Simulation summary

| Crystal | Symmetry | Case | Method | Remark | Result | experiment |
|---|---|---|---|---|---|---|
| rutile-type silicon(IV) oxide | - | at 8 GPa | DFT (PBEsol) | - | mean atomic volume 7.7 Å3/atom | SiO2 (P42/mnm) at ambient pressure: volume 7.75 Å³/atom (diffraction) |
| PtCo7Ge7Si | Cm | ε_biax = -3% in the (010) plane, all other strains zero | r2SCAN+rVV10 | doubtful | density of states N(E) averaged over approximately EF ± 0.4 eV 0.487 states/eV per atom | - |
| PbSi3C4 | P3m1 | uniaxially strained by -0.75% along [11-20] | MACE-MPA-0 (machine-learned potential) | - | mean atomic volume 12.4 Å3/atom | - |
| Li2TaNbO6 | R-3 | uniaxially strained by +1.6% along [0001] | DFT (LDA) | - | ΔE vs. the undeformed cell 1.720 meV/atom; σ_uniaxial (tensile > 0) 3.711 GPa | - |
| HgSnSiO | R3m | - | SevenNet-l3i5 (machine-learned potential) | - | formation enthalpy -0.12 eV/atom | - |
| Al2GaP3 | Cc | -1.5% biaxial strain in the (001) plane | r2SCAN+D3(BJ) | - | mean atomic volume 19.9 Å3/atom | - |
| ZrSn3C4 | P-43m | uniaxially strained by +0.5% along [001] | DFT (PBEsol) | doubtful | direction-averaged hole mass mh (harmonic mean) 0.713 m_0 | - |
| Ba2Zn3As2O2 | I4/mmm | +3% (100) biaxial strain | PBEsol+D3 | - | calculated lowest direct band-gap energy E_dir 0.188 eV | - |